Compound  Space group  System  Functional  Average volume per atom [Å³ per atom]  experiment
Ba₂LaBiO₆  C2/m  -  HSE06  17  -
Nb3Sb  Pm-3n  -  LDA  18  volume 18.24 Å³/atom (diffraction)
Ti4InAl  P-6m2  -  r2SCAN  17  -
ZrTe₂S₆  C2/m  -  r2SCAN+D3(BJ)  24  -
PbSeS  Pmn2₁  -  HSE06  30  -
Sc₄Se₃STe₂  C2  -  PBEsol  25  -
ordered Mg₀.₅Cd₀.₅S  I4₁/amd  -  PBEsol  19  -
PdAu₄Sn  C2/m  +1.5% biaxial strain in the (010) plane  BEEF-vdW  19  -
ZnCN₂  I4̄2d  at 2 GPa  LDA  12  ZnCN2 (I-42d) at ambient pressure: volume 13.16 Å³/atom (293 K, diffraction)
PbZn₄S₂Se₃  R3m  -  SG4  24  -
RbMgSbI6  P312  at 4 GPa  PBEsol  36  -
SrSbAs  P3m1  -  r2SCAN  30  -
Ca₃SSe₂  P3̄m1  at 1 GPa  optPBE-vdW  25  -
Rh₃PtGa₂  P2/m  -  r2SCAN  14  -
AlSb  P4₂/mnm  -  LDA  30  AlSb (F-43m): volume 28.86 Å³/atom (diffraction)
BaCaAu₂Ag₂  P3̄m1  at 2 GPa  LDA  23  -
SrAgIBr₅  P1  -  LDA  31  -
Cu2ZnSnSe4  I-42m  +2% biaxial strain in the (110) plane  LDA  23  unstrained Cu2ZnSnSe4 (I-42m): volume 22.93 Å³/atom (diffraction)
Zr₃TeSe₂  R32  -  r2SCAN+rVV10  21  -
Rb₂LiYI₆  Fm3̄m  -  HSE06  43  -
BaIn2  Imma  -1.5% biaxial strain in the (001) plane  PBEsol  31  -
Zn₄CdS₂Te₃  Cm  -  HSE06  26  -
Ag₃AlGa₂O₆  C2/m  -  vdW-DF2  13  -
Cs2Na2Mg4As3P  I4mm  at 2 GPa  PBEsol  26  -